We ran r2SCAN with spin-orbit coupling on IrPSe (Pca21) and found that its VBM spin splitting (r2SCAN) is 99 meV, its Rashba spin-orbit coupling strength at the top of the valence band in r2SCAN is 1.41 eV Å, its fraction of the valence-band-edge spin texture along a single axis (r2SCAN) is 100 %, its r2SCAN overall share of valence-band-edge spins along a single axis is 100 % and its conduction-band-edge spin splitting calculated with r²SCAN is 6 meV.
When MnO2 (manganese oxide) (Fd-3m) (compare: structure) is calculated with RPBE, the RPBE equilibrium volume is 11.54 Å³ per atom, the E_form (GGA-RPBE) is -1.515 eV atom⁻¹ and the largest atomic magnetic moment calculated with the RPBE functional is 2.56 Bohr magnetons. As measured, MnO2 (P42/mnm) has a volume of 9.24 Å³/atom (diffraction). As measured, MnO2 (TiO2 type) has a formation enthalpy of -520 kJ/mol, or -1.8 eV/atom.
We ran r2SCAN+rVV10 on ilmenite-type MgMnO3 and found that its atomic volume is 9.6 Å³ per atom.
We ran r2SCAN+U on double perovskite Ba2NiOsO6 and found that its maximum on-site magnetic moment is 1.75 Bohr magnetons, its volume magnetization μ0M is 0.36 T and its magnitude of the spin polarization at the Fermi level is 100 %. In the lab, it shows an ordered moment of 2.13 μB (for Ni, 5 K, neutron powder diffraction in 45 kOe). In the lab, Ba2NiOsO6 (P-3m1) shows a saturation moment per atom of 0.071 μB (powder, 5 K, SQUID isothermal magnetization).
We ran r²SCAN on LaTi(BO3)2 (R-3) and found that its shear modulus is 43 GPa and its Young's modulus is 118 GPa.
We ran GGA-PBE on ordered SrBeSb0.5As1.5 (Imm2) and found that its atomic volume is 22.4 Å³ per atom.
We ran HSE06+D3 on Bi2ZnTiO6 (bismuth zinc titanium oxide) (P4mm) and found that its theoretical bandgap is 2.60 eV.
We ran r²SCAN on Ba5Pd5Pt (Amm2) and found that its formation energy from the elements is -0.62 eV atom⁻¹.
We ran r²SCAN on Li2FeO3 (lithium iron oxide) (R-3c) and found that its net magnetization is 0.00 μB/atom.
When Ca3GeN3 (R-3) is calculated with r²SCAN, the atomic volume is 16.1 Å³ per atom.
When Fe3GeH (Pm-3m) is calculated with GGA-PBE, the maximum on-site magnetic moment is 1.66 Bohr magnetons, the volume magnetization μ0M is 1.27 T, the magnitude of the spin polarization at the Fermi level is 76 % and the ferromagnetic stabilization energy relative to the lowest competing magnetic order is 22 meV per magnetic atom.
We ran r2SCAN+U fit to orders, Monte Carlo on Mg2VO4 (magnesium vanadium oxide) (I41/amd) and found that its Curie temperature from energy mapping is 3 K.
When Li2YBi (Fm-3m) is calculated with r²SCAN, the formation energy from the elements is -0.29 eV atom⁻¹.
We ran r2SCAN+rVV10 on Na3ScCl6 (P42/mmc) and found that its atomic volume is 23.5 Å³ per atom.
When HgAuSBr (Pnma) is calculated with HSE, the theoretical bandgap is 2.48 eV.
We ran r²SCAN on LiScGe2O6 (R3) and found that its formation energy from the elements is -2.42 eV atom⁻¹.
When MnP-type PtSi is calculated with r²SCAN, the atomic volume is 15.1 Å³ per atom. Measurements on it find a volume of 14.95 Å³/atom (diffraction).
When CoO2 (cobalt oxide) (I-42d) is calculated with r2SCAN+U, the mass density is 2.63 g/cm3 and the decomposition energy (negative if stable) is 382 meV atom⁻¹.
We ran r2SCAN+rVV10 on Ti3Ni3Sb4 (titanium nickel antimonide) (I-43d) and found that its formation energy from the elements is -0.45 eV atom⁻¹.
When Na10Hg2S7 (sodium mercury sulfide) (C2) is calculated with r²SCAN, the net magnetization is 0.00 μB/atom.
We ran r²SCAN on YCu4O8Cl (I4/mmm) and found that its mass density is 4.50 g/cm3, its decomposition energy (negative if stable) is 239 meV atom⁻¹, its cohesive energy Ec is 4.11 eV atom⁻¹ and its density of states at the Fermi level is 0.21 per eV per atom.
We ran GGA-PBE on SrPd2As2 (strontium palladium arsenide) (I4/mmm) and found that its formation energy from the elements is -0.77 eV atom⁻¹.
When Hf2Re3Fe intermetallic (P63/mmc) is calculated with r²SCAN, the net magnetization is 0.00 μB/atom.
We ran r²SCAN on La2Pt6Au intermetallic (R-3m) and found that its formation energy from the elements is -0.94 eV atom⁻¹.
When TaIr7 (Fm-3m) is calculated with r²SCAN, the atomic volume is 14.5 Å³ per atom.
We ran GGA-PBEsol on MoFe3 intermetallic (P63/mmc) and found that its formation energy from the elements is 0.02 eV atom⁻¹.
When RbAcSiSe4 (P21) is calculated with r2SCAN+rVV10, the net magnetization is 0.00 μB/atom.
When Co3O3(PO4) (R3m) is calculated with r2SCAN+U, the net magnetization is 0.00 μB/atom.
When K2Cd(N3)4 (I-42m) is calculated with r²SCAN, the mass density is 1.32 g/cm3, the decomposition energy (negative if stable) is 286 meV atom⁻¹ and the cohesive energy Ec is 3.84 eV atom⁻¹.
We ran r²SCAN on ZrB12 (zirconium boride) (Fm-3m) and found that its mass density is 3.63 g/cm3, its decomposition energy (negative if stable) is 17 meV atom⁻¹, its cohesive energy Ec is 6.38 eV atom⁻¹ and its density of states at the Fermi level is 0.10 per eV per atom. As measured, it has a density of 3.63 g/cm³ (D2f (UB12 type), X-ray density).
When orthorhombic SrH2 is calculated with r²SCAN, the atomic volume is 14.8 Å³ per atom. Measurements on it find a volume of 14.93 Å³/atom (293 K, diffraction).
When BaMgCoIn4 intermetallic (P4/mmm) is calculated with r²SCAN, the mass density is 6.26 g/cm3, the decomposition energy (negative if stable) is 273 meV atom⁻¹ and the cohesive energy Ec is 2.69 eV atom⁻¹.